GGA-PBE run on Ga2SiO5 [Pnma], -3% biaxial strain in the (010) plane finished: energy relative to the unstrained cell = 15.88 meV/atom, mean in-plane stress, positive in tension = -6.741 GPa
PET-OMat-S (machine-learned potential) run on V [Im-3m] finished: shear modulus (Hill average) = 11.83 GPa, Young's modulus (Hill average) = 34.66 GPa, elastic constant C11 = 236.1 GPa, elastic constant C12 = 130.8 GPa, elastic constant C44 = 1.16 GPa, Poisson's ratio (Hill average) = 0.465; vs measured: shear modulus = 46.9 GPa (polycrystal, 295 K, ultrasonic interferometry), Young's modulus = 131 GPa (bcc, average modulus), C11 = 228.7 GPa (bcc, 298 K), C12 = 119 GPa (cubic, single crystal, 293 K), C44 = 42.6 GPa (bcc, 298 K), Poisson's ratio = 0.36 (bcc)